formula	space group	functional	bulk elastic modulus [GPa]	observed
SnSi4Ge5	I-4	PET-OMat-S (machine-learned potential)	65	-
NbMoN$_2$ (niobium molybdenum nitride)	P-3m1	PET-OMat-S (machine-learned potential)	320	-
PbSi$_2$N$_4$	Pm	GFN1-xTB (tight binding)	123	-
Hg$_2$Cd$_4$SeS$_5$	P3m1	MACE-MPA-0+D3(BJ) (machine-learned potential)	54	-
Cd$_6$S$_5$Se	P3m1	DFT-LDA	66	-
InP (indium(III) phosphide)	-	r²SCAN	67	bulk modulus 71.1 GPa
Co$_2$IrSi$_6$ (cobalt iridium silicide)	Immm	MACE-MPA-0 (machine-learned potential)	171	-
TiNb$_2$TaC$_4$ (titanium niobium tantalum carbide)	P2/m	PET-OMat-S (machine-learned potential)	284	-